First-principles data

[PBEsol] MgAg2SnTe4 (#82), uniaxial [100] strain of -2.4% (remark: without LO-TO splitting): top zone-centre optical mode = 249 cm-1
[r2SCAN+D3(BJ)] YHBr2 (#194), (0001) biaxial strain, ε = -2.4% (remark: without LO-TO splitting): top zone-centre optical mode = 1236 cm-1
[MACE-MPA-0 (machine-learned potential)] Ga3BP4 (#160) (remark: without LO-TO splitting): top zone-centre optical mode = 560 cm-1
[r2SCAN+D3(BJ)] Ti3Sn2S5Se5 (#156), under 6 GPa (remark: without LO-TO splitting): top zone-centre optical mode = 380 cm-1
[PET-MAD-S 1.6 (machine-learned potential)] AlW4 (#87) (remark: without LO-TO splitting): top zone-centre optical mode = 291 cm-1
[HSE06] Ir2CuZn3 (#65), lattice fixed to that of Ir2AuZn3 (remark: without LO-TO splitting): top zone-centre optical mode = 235 cm-1
[r²SCAN] PtSi (#221), lattice fixed to that of RuSi (remark: without LO-TO splitting): top zone-centre optical mode = 227 cm-1
[PBEsol] InGa4N3As2 (#160) (remark: without LO-TO splitting): top zone-centre optical mode = 610 cm-1
[PBEsol+SOC] ordered Ba2PI0.5Br0.5 (#10) (remark: without LO-TO splitting): top zone-centre optical mode = 224 cm-1
[r2SCAN+D3(BJ)-ATM] brookite TiO2 (#61), uniaxial [001] strain of -1.6% (remark: without LO-TO splitting): top zone-centre optical mode = 878 cm-1; vs expt.: unstrained TiO2 (rutile, P42/mnm): highest zone-centre phonon 826 cm⁻¹ (Raman)
[PBEsol] K3GeSe3 (C2/m), -3.6% biaxial strain in the (010) plane, other dimensions held (remark: without LO-TO splitting): top zone-centre optical mode = 303 cm-1
[PBEsol] LuNi2Si2 (#139), uniaxial [100] strain of +1% (remark: without LO-TO splitting): top zone-centre optical mode = 437 cm-1
[r²SCAN] MgCu2Ga (P4/mmm) (remark: without LO-TO splitting): top zone-centre optical mode = 303 cm-1
[HSE06] Ta2WO8 (#8), (001) biaxial strain, ε_∥ = +2.25%, ε_⊥ = 0 (remark: doubtful: the cell isn't fully relaxed; without LO-TO splitting): top zone-centre optical mode = 926 cm-1
[PBEsol+D3(BJ)] PbHg2ZnTe4 (#115) (remark: without LO-TO splitting): top zone-centre optical mode = 185 cm-1
[MACE-MPA-0 (machine-learned potential)] Ti2NbAl3 (P-6m2) (remark: without LO-TO splitting): top zone-centre optical mode = 274 cm-1
[rVV10] 1T-TaSe2 (P-3m1), -1% uniaxial strain along [1-100] (remark: without LO-TO splitting): top zone-centre optical mode = 252 cm-1
[PBEsol] PdSbAs (#31) (remark: without LO-TO splitting): top zone-centre optical mode = 230 cm-1
[HSE06] Sr2IrH5 (#107), under uniaxial strain of +3.6% in the [001] direction, other dimensions fixed (remark: without LO-TO splitting): top zone-centre optical mode = 1996 cm-1
[SevenNet-l3i5 (machine-learned potential)] Er2BiTe (R-3m) (remark: without LO-TO splitting): top zone-centre optical mode = 102 cm-1
[HSE06] Li3YSc2S3Te3 (#157), (10-10) biaxial strain, ε = -0.8% (remark: without LO-TO splitting): top zone-centre optical mode = 397 cm-1
[PBEsol] ZrTi2MoGe2 (#99) (remark: without LO-TO splitting): top zone-centre optical mode = 369 cm-1
[PBEsol] Ta5V (#123), uniaxial [110] strain of -1.5% (remark: without LO-TO splitting): top zone-centre optical mode = 212 cm-1
[PET-MAD-S 1.6 (machine-learned potential)] Pb5CdSe6 (#12) (remark: without LO-TO splitting): top zone-centre optical mode = 147 cm-1
[PET-OMAD-S (machine-learned potential)] PdCuGa2 (#225) (remark: without LO-TO splitting): top zone-centre optical mode = 157 cm-1
[PBEsol] BaSrCu (#107) (remark: without LO-TO splitting): top zone-centre optical mode = 115 cm-1
[r2SCAN+D3(BJ)] BeMn2O8 (P-3m1) (remark: without LO-TO splitting): top zone-centre optical mode = 1051 cm-1
[PBEsol] Cs2LiAlCl6 (#225), under 1 GPa (remark: without LO-TO splitting): top zone-centre optical mode = 346 cm-1
[HSE06] SrNbNO2 (#108), under uniaxial strain of +1% in the [110] direction, other dimensions fixed (remark: without LO-TO splitting): top zone-centre optical mode = 960 cm-1
[PBEsol] rhombohedral LiNbO3 (#161) (remark: without LO-TO splitting): top zone-centre optical mode = 876 cm-1; vs expt.: LiNbO3 (R-3): highest zone-centre phonon 738 cm⁻¹ (powder, Raman scattering)
[r²SCAN] ordered BaGe0.5Si0.5N2 (#82) (remark: without LO-TO splitting): top zone-centre optical mode = 885 cm-1
[BEEF-vdW] D022 TaAl3, (001) biaxial strain, ε_∥ = +2%, ε_⊥ = 0 (remark: without LO-TO splitting): top zone-centre optical mode = 323 cm-1